First-principles data

We ran SevenNet-0 (machine-learned potential) on orthorhombic silver metagermanate [P2_12_12_1, No. 19] and found that its energy of formation is -0.89 eV/atom.
When tetragonal MgCd2Hg2Se5 [I-4m2, No. 119] is calculated with optB86b-vdW, the energy of formation is -0.52 eV/atom.
We ran PET-OMAD-S (machine-learned potential) on In5As2Sb3 [R3m] and found that its energy of formation is -0.10 eV/atom.
We ran r2SCAN+D3(BJ)-ATM on Li2InAlS4 [I-42m] and found that its energy of formation is -1.36 eV/atom.
As measured, AlSb (F-43m) has a formation enthalpy of -50.4 kJ/mol (298 K, tabulated standard enthalpy). We ran r2SCAN on AlSb [P63/mmc] and found that its energy of formation is 0.01 eV/atom.
When orthorhombic V2Nb2CN3 [Amm2, No. 38] is calculated with r2SCAN, the energy of formation is -1.02 eV/atom.
When trigonal SnGe6Si [P3m1, No. 156] is calculated with rSCAN (remark: doubtful: it includes the strain energy of another functional's geometry), the energy of formation is 0.07 eV/atom.
As measured, TiO2 (phase not stated) has a formation enthalpy of -939.7 kJ/mol, or -3.246 eV/atom (298.15 K). We ran r2SCAN+D3(BJ)-ATM on orthorhombic titanium dioxide [Pnma, No. 62] and found that its energy of formation is -3.29 eV/atom.
We ran SCAN on SrMg2InAl [I4mm] and found that its energy of formation is -0.30 eV/atom.
We ran SevenNet-0 (machine-learned potential) on tetragonal Mo3W2Ru [P4/mmm, No. 123] and found that its energy of formation is -0.04 eV/atom.
When cubic ScPdNiIn [F-43m, No. 216] is calculated with PBEsol, the energy of formation is -0.64 eV/atom.
We ran SCAN+rVV10 on orthorhombic Rb2Li2ZnCdSe4 [C222, No. 21] and found that its energy of formation is -1.21 eV/atom.
When rhombohedral InGa2AlP4 [R3m, No. 160] is calculated with PET-MAD-S 1.6 (machine-learned potential), the energy of formation is -0.51 eV/atom.
We ran SCAN+rVV10 on tetragonal Ti2MoAl [P4_2/mmc, No. 131] (remark: doubtful: it includes the strain energy of another functional's geometry) and found that its energy of formation is -0.22 eV/atom.
When HfTaNi2Ge4 [P4mm] is calculated with LDA (remark: doubtful: it includes the strain energy of another functional's geometry), the energy of formation is -0.47 eV/atom.
We ran optB88-vdW on rhombohedral Ba4CaTe5 [R-3m, No. 166] and found that its energy of formation is -1.85 eV/atom.
When tetragonal KLiZnSe2 [I-4m2, No. 119] is calculated with r2SCAN, the energy of formation is -1.25 eV/atom.
Experimentally, AgTlS (phase not stated) has a formation enthalpy of -0.252 eV/atom (298 K, EMF). When tetragonal AgTlS [P4/nmm, No. 129] is calculated with HSE06 (remark: doubtful: it includes the strain energy of another functional's geometry), the energy of formation is -0.23 eV/atom.
When Hg5Se2Te3 [R3m] is calculated with PET-OMAD-S+D3(BJ) (machine-learned potential), the energy of formation is -0.07 eV/atom.
When ZrTiV10 [C2/m] is calculated with WC, the energy of formation is 0.09 eV/atom.
We ran PBEsol on CaZnO2 [Cmcm] and found that its energy of formation is -2.19 eV/atom.
We ran PBEsol on W3TiRh2 [Fmm2] and found that its energy of formation is -0.01 eV/atom.
We ran PBEsol on cubic CsRbKBi [F-43m, No. 216] and found that its energy of formation is -0.38 eV/atom.
We ran SevenNet-0 (machine-learned potential) on tetragonal Zr3SnO8 [I-42m, No. 121] and found that its energy of formation is -2.90 eV/atom.